Simulation summary

Calculations on a nanosheet of Zr2S3Se (space group Pmn21) (thickness of 2 layers) with DFT (r2SCAN) (remark: doubtful) yield a valence band maximum below the vacuum level of 6.42 eV. Measurements on ZrS1.5Se0.5 (alloy, P-3m1) find an ionisation energy of 6.74 eV ((001) face, photoemission threshold).
With DFT (r2SCAN), we obtain for a (11-20)-oriented film of CoCuS2 (roughly 12 angstroms thick, using the ordered phase's crystallographic axes) a valence band maximum below the vacuum level of 5.59 eV.
Calculations on a (110) slab of SnCsS3 (space group P-1) (film 7.2 angstroms in thickness) with HISS yield a valence band maximum below the vacuum level of 6.07 eV.
Calculations on a (110)-oriented film of GaCuTe2 (around 8 angstroms thick, outermost tellurium swapped out for sulfur) with DFT (PBEsol) yield a valence band maximum below the vacuum level of 5.04 eV.
Calculations on a (11-20) slab of ZnSrOTe (space group P63mc) (film 10.4 angstroms in thickness) with r²SCAN+D4 yield a valence band maximum below the vacuum level of 4.79 eV.
With r²SCAN+D3(BJ)+SOC, we obtain for a sheet of Hf2PtSe3Te3 (space group Cm) (2 layers) (remark: doubtful: the cells may differ in a second way, such as a distortion that only some of them made, so their differences needn't come from the stated change) a valence band maximum below the vacuum level of 4.68 eV.
With DFT (r2SCAN), we obtain for the (010) surface of ScInZnSe3 (space group P21/m) (5.8 Å film) a valence band maximum below the vacuum level of 4.86 eV.
With hybrid DFT (HSE06), we obtain for a (11-20) slab of CsHSe (space group R3m) (film 16.8 angstroms in thickness) a valence band maximum below the vacuum level of 4.98 eV.